Simulation summary

PBEsol gives orthorhombic cerium monosilicide [Pnma, orthorhombic] a net spin moment of 0.3 μ_B/atom. When CeSi (Pnma) is measured, the saturation moment per atom is 0.875 μB (orthorhombic FeB-type, single crystal). PBEsol gives triclinic W3FeS4 [P-1, triclinic] a net spin moment of 0.4 μ_B/atom. HSE12 predicts that tetragonal gadolinium arsenate [I41/a, tetragonal] has a net spin moment of 1.2 μ_B/atom. PBEsol gives monoclinic ScVTa2O8 [P2, monoclinic] (biaxially strained by +3% in the (001) plane) a net spin moment of 0.2 μ_B/atom. OFR2 gives tetragonal InCuFe2S4 [I-42m, tetragonal] (fixed InCuFe2Se4 cell) a net spin moment of 0.0 μ_B/atom. PBEsol predicts that Co5Ni2Si2Ge2 [P3m1] (+2% uniaxial strain along [11-20], other dimensions held) has a net spin moment of 0.1 μ_B/atom. r2SCAN predicts that rhombohedral Y3TaCo8 [R3m, rhombohedral] has a net spin moment of 0.6 μ_B/atom. HSE03 gives Ru3Ge [Fm-3m] a net spin moment of 1.0 μ_B/atom. N12 gives V2ZrCo3 [P4/mmm] a net spin moment of 0.2 μ_B/atom. PBE0 predicts that monoclinic Mn3FeGe2F12 [C2, monoclinic] (fixed Mn3FeSn2F12 cell) has a net spin moment of 1.1 μ_B/atom. PBEsol predicts that Cr3Co [Pm-3n] (on the lattice of Cr3Pd) has a net spin moment of 0.5 μ_B/atom. r2SCAN gives tetragonal barium iron molybdate [P4/mmm, tetragonal] (remark: doubtful) a net spin moment of 0.4 μ_B/atom. As measured, Ba2FeMoO6 (double perovskite, Fm-3m) has a saturation moment per atom of 0.3 μB (polycrystal, high-field value, low temperature, SQUID magnetometry).